Computed values

When RuScSi (Pnma) is calculated with DFT (r2SCAN), the modulus of elasticity in shear is 59 GPa and the elastic modulus (E) is 158 GPa.
We ran DFT (r2SCAN) on the (010) facet of Cd2PdBa (Cmcm) and found that its E_surf is 0.60 J/m^2.
When monoclinic TaRbO3 is calculated with DFT (r2SCAN), the cell volume per atom is 16.7 A^3/atom. In experiments on it, the volume is 16.53 Å³/atom (diffraction).
When PbB4O7 (Pmn2_1) is calculated with hybrid DFT (HSE06), the net magnetization is 0.00 μB per atom.
We ran DFT (r2SCAN) on AgTe2 (Pa-3) and found that its ρ_calc is 6.98 g cm⁻³, its formation energy ΔE_cp relative to the most competing phases is 13 meV/atom, its cohesive energy (E_coh) is 2.50 eV per atom and its D(E_F) is 0.59 per eV per atom.
When Zn2HgS3 (Cmc2_1) is calculated with hybrid DFT (HSE06), the calculated E_g (direct) is 2.24 eV.
We ran DFT (r2SCAN) on Ni3ScB2 (Imma) and found that its cell volume per atom is 10.2 A^3/atom.
When MnZnMg30O32 (P4/mmm) is calculated with r²SCAN+U, the B_0 is 167 GPa.
When AlTa (Cmmm) is calculated with DFT (r2SCAN), the spin polarization P of the electric current (P < 0 for minority spin) is 0.00 %, the lowest intraband plasma frequency over all polarization directions is 4.42 eV, the ω_p (maximum over directions) is 6.16 eV, the ρλ product is 13.7 10⁻¹⁶ Ω m², the resistivity × electron MFP, best axis is 10.5 10⁻¹⁶ Ω m² and the ρλ figure of merit along the least favorable axis is 17.8 10⁻¹⁶ Ω m².
When BeZn3Se4 (P-43m) (temperature: 300, grain: 20, mass of: Be, mass: 65.4) is calculated with Boltzmann equation in r²SCAN, with Be's mass set to 65.4, the mean phonon thermal conductivity κ_ph for 20 nm grains at room temperature from the Boltzmann transport equation with r2SCAN force constants and an altered mass for one atomic species is 3.76 W/m-K.
We ran hybrid DFT (HSE06) on MoSc6O12 (R-3) and found that its calculated electronic band gap is 3.96 eV.
We ran r²SCAN+rVV10 on ScBiTe3 (R3m) (remark: without spin-orbit coupling) and found that its calculated electronic band gap is 1.02 eV.